DFT results

Within PET-OMAD-S (machine-learned potential), Mo3Ti3Si5 (space group No. 8) (remark: without LO-TO splitting) is found to have a highest phonon wavenumber at q = 0 (without LO–TO splitting) of 584 1/cm.

TaP (space group P-6m2) (on the lattice of MoP) was studied in MACE-MPA-0 (machine-learned potential) (remark: without LO-TO splitting), where its highest phonon wavenumber at q = 0 (without LO–TO splitting) equals 338 1/cm. Measurements on unstrained TaP (I41md) find a highest zone-centre phonon of 411 cm⁻¹ (single crystal, Raman at room temperature).

Within DFT (PBEsol), ScLaB2O6 (space group No. 148) (+1.5% [11-20] uniaxial strain, lateral dimensions fixed) (remark: doubtful) is found to have a me* of 3.09 m₀.

VMoS4 (space group No. 187) was studied in MS2, where its magnetic moment per atom equals 0.2 μB/atom.

Zr2Mo3C3Sn2 (space group No. 156) (at p = 3 GPa) was studied in DFT (PBE), where its ΔV/V equals -2.342 %.

Within GLLB-SC, BiTlBr4 (space group No. 65) is found to have a me* of 0.47 m₀.

ZnHg4CdSe6 (space group No. 8) (keeping the CdHg4ZnS6 lattice) was studied in Stillinger-Weber (force field), where its GH equals 22.37 GPa, its Young's modulus (Voigt–Reuss–Hill average) equals 61.16 GPa, its VRH Poisson's ratio equals 0.367, its speed of sound (longitudinal, polycrystalline) equals 3.572 km s⁻¹, its vt (polycrystal) equals 1.639 km s⁻¹ and its Debye temperature from elastic constants equals 190.2 K.

Within PET-OMat-S (machine-learned potential), AlGa5As6 (space group No. 146) (remark: without LO-TO splitting) is found to have a highest phonon wavenumber at q = 0 (without LO–TO splitting) of 337 1/cm.